monoclinic AlPbF₅ (C2/c) by DD-r2SCANH with spin-orbit coupling => calculated bandgap 8.53 eV
La2Pt (Pnma) by r²SCAN => calculated bandgap 0.00 eV
triclinic In₂K₂Rb₂O₃ (P1̄) by DD-r2SCANH with spin-orbit coupling => calculated bandgap 2.08 eV
LaOI (P4/nmm) by DD-r2SCANH with spin-orbit coupling => calculated bandgap 5.17 eV [observed: band gap = 4.82 eV (powder, diffuse reflectance)]
hexagonal AlMg₃Ca₃Si₂ (P6̄2m) by r²SCAN => calculated bandgap 0.00 eV
tetragonal TiSiSe (I4/mmm) by HSE06 => calculated bandgap 0.00 eV
La3Lu3Se7S2 (P21/m) by HSE06 => calculated bandgap 2.20 eV
rock-salt magnesium sulphide (Fm3̄m) by HSE06 => calculated bandgap 3.80 eV